A chlorine substitutional on sulfur in a sheet of Ta2S (tantalum sulfide) (sublattice concentration 1/8) was studied in optB88-vdW (remark: doubtful: it includes the strain energy of another functional's geometry), where its substitution energy E_sub equals 0.63 eV.
In experiments on SrTiO3 (I4/mcm), the band gap is 3.2 eV (single crystal, 4.2 K, spectroscopic ellipsometry). tetragonal SrTiO3 in I4/mcm was studied in HSE06 hybrid DFT, where its calculated largest energy gap near the Fermi level equals 3.395 eV and its calculated energy gap between occupied and unoccupied states equals 3.395 eV.
The (100) surface plane of CaPdPtGe2 (calcium palladium platinum germanide) in P4/nmm (slab thickness = 4.3 Å) was studied in r2SCAN meta-GGA, where its E_surf equals 0.99 J/m².
A neutral B vacancy in Al3BP2As2 in R3m (32-atom cell, from the pure elements) was studied in DFT (PBEsol) (remark: doubtful), where its E_form equals 0.61 eV.